PBE run on Zr3TiS8 (zirconium titanium sulfide) [Amm2, no. 38], at 1.5 GPa finished: volume = 19.8 Å³/atom
vdW-DF-C09 run on Sr2HfTiO6 (strontium hafnium titanium oxide) [Amm2, no. 38] (remark: doubtful: it includes the strain energy of another functional's geometry) finished: energy of formation = -3.62 eV/atom
PBE run on GaAlS3 (gallium aluminum sulfide) [R32, no. 155] finished: volume = 18.1 Å³/atom
r²SCAN run on Hf2ZrS2Se4, nanosheet, +1.5% uniaxial strain in its plane, at right angles to a shortest lattice vector finished: calculated smallest direct gap = 1.691 eV
PBEsol run on HfSnGe2O8 [Cmm2, no. 35], +2.4% biaxial strain in the (010) plane finished: volume = 11.3 Å³/atom
SevenNet-0 (machine-learned potential) run on Pb2SnZrO6 (lead tin zirconium oxide) [P4/mmm, no. 123] finished: lowest optical phonon at the zone centre (negative if imaginary) = -120.4 cm⁻¹
SCAN run on scandium orthotantalate [P2_1, no. 4] finished: calculated smallest direct gap = 3.575 eV
r²SCAN run on HfNbS4 (hafnium niobium sulfide), nanosheet, +2% biaxial strain in its plane finished: work function = 5.44 eV
PBE run on BaSrAl8 [Cmmm], +1.6% uniaxial strain along [100] finished: energy relative to the unstrained cell = 1.631 meV/atom, uniaxial stress, positive in tension = 1.361 GPa
HSEsol run on LiCoF4 (lithium cobalt fluoride) [P2_1/c, no. 14], spins ferromagnetic finished: largest spin moment on one atom = 3.309 μB; vs experiment: LiCoF4 (P21/c): ordered moment = 3.62 μB (for Co, 2 K, neutron powder diffraction)
GFN1-xTB (tight binding) run on rock-salt bismuth monoselenide finished: volume = 26.2 Å³/atom; vs experiment: volume = 26.87 Å³/atom (diffraction)
PBEsol run on alpha-lithium metaaluminate finished: calculated band gap = 6.37 eV
PET-OMat-S (machine-learned potential) run on CoPd2Ni intermetallic [Cmmm, no. 65] finished: volume = 13.2 Å³/atom
PBE+D3(BJ) run on NbWMo2S8 (niobium tungsten molybdenum sulfide) [Cm, no. 8], at 6 GPa finished: lattice constant a = 23.40 Å, lattice constant b = 3.140 Å, lattice constant c = 5.443 Å, density = 6.192 g/cm³, mean distance to the nearest neighbour = 2.390 Å, shortest distance from Mo to its first shell of neighbours = 2.386 Å
PBE+U run on FeRh2O4 (iron rhodium oxide) [I4_1/amd, no. 141] finished: lattice constant a = 6.089 Å, lattice constant c = 8.795 Å
PBEsol run on HfTiN (hafnium titanium nitride) [Cmmm, no. 65] finished: longest distance from N to its first shell of neighbours = 2.212 Å
SevenNet-l3i5 (machine-learned potential) run on ScSiGeNbO8 [I-4m2, no. 119] (remark: without LO-TO splitting) finished: top optical phonon = 967 cm-1
revTPSS run on VW3S7Se [P3m1], on the lattice of NbW3S7Se finished: density of states within about 0.4 eV of the Fermi level = 0.139 states/eV per atom, spin polarisation near the Fermi level = -34.55 %, largest spin moment on one atom = 0.811 μB
LDA run on RuFeGa2 [P4/mmm], at 6 GPa (remark: doubtful) finished: net moment = 0.17 μB/atom
PBEsol run on copper [Fm-3m, no. 225], at 8 GPa finished: volume = 10.9 Å³/atom; vs experiment: Cu (Fm-3m) at ambient pressure: volume = 11.60 Å³/atom (diffraction)
SevenNet-0 (machine-learned potential) run on SnGeSiS6 [P2, no. 3] finished: lowest optical phonon at the zone centre (negative if imaginary) = -68.65 cm⁻¹
rigid-ion Morse (force field) run on Sn2GeSiO8 [P1] finished: shear modulus (Hill average) = 112.2 GPa, Young's modulus (Hill average) = 286.0 GPa, highest zone-centre vibration of the computed cell = 942.4 cm⁻¹, energy relative to the P2/m order = 9.928 meV/atom, Poisson's ratio (Hill average) = 0.274, longitudinal speed of sound in a polycrystal = 7.633 km/s
LDA run on Mo4S4SeTe3 [Pm, no. 6], +1% biaxial strain in the (001) plane finished: mean electron mass = 0.70 m_e
r²SCAN run on Ruddlesden-Popper distrontium titanate [I4/mmm, no. 139], +1.5% biaxial strain in the (100) plane finished: volume = 13.9 Å³/atom; vs experiment: unstrained Sr2TiO4 (I4/mmm): volume = 13.58 Å³/atom (diffraction)
PBE+D3(BJ) run on Tl4Ga4S3Se5 [P3m1], -2% biaxial strain in the (0001) plane finished: hole mass (harmonic mean over directions) = 0.527 m_e, energy relative to the unstrained cell = 6.101 meV/atom, mean in-plane stress, positive in tension = -1.856 GPa
LDA run on ScInGaN3 (scandium indium gallium nitride) [P3m1, no. 156] finished: volume = 10.9 Å³/atom
PET-OMat-S (machine-learned potential) run on Si8C3Ge5 [Pm, no. 6] finished: lowest optical phonon at the zone centre (negative if imaginary) = -561.4 cm⁻¹
PBEsol run on cuprite dicopper oxide, -1.5% biaxial strain in the (001) plane finished: volume = 12.6 Å³/atom; vs experiment: unstrained Cu2O (Pn-3m): volume = 12.97 Å³/atom (diffraction)
PET-MAD-S 1.6 (machine-learned potential) run on MgHgZn6S8 [P3m1] finished: bulk modulus = 69 GPa
revPBE run on zinc silicon nitride [R3m, no. 160], +1.6% biaxial strain in the (0001) plane finished: calculated band gap = 0.61 eV
PBEsol run on Fe2Ni [I4/mmm] finished: density of states within about 0.2 eV of the Fermi level = 0.787 states/eV per atom, mean Fermi velocity = 3.611 10⁵ m/s, spin polarisation near the Fermi level = -16.52 %, largest spin moment on one atom = 2.408 μB
SevenNet-l3i5 (machine-learned potential) run on Ge3Si2 [R3m, no. 160], +1.5% biaxial strain in the (100) plane finished: volume = 22.7 Å³/atom